When delafossite CuScO₂ (space group R-3m, No. 166) is calculated with MACE-MPA-0 (machine-learned potential), the cell volume per atom is 13.1 Å³/atom. In experiments on it, the volume is 12.75 Å³/atom (diffraction).
When Cs₆MnGe₂O₈ (space group P-1, No. 2) is calculated with PBE+U, the cell volume per atom is 24.4 Å³/atom.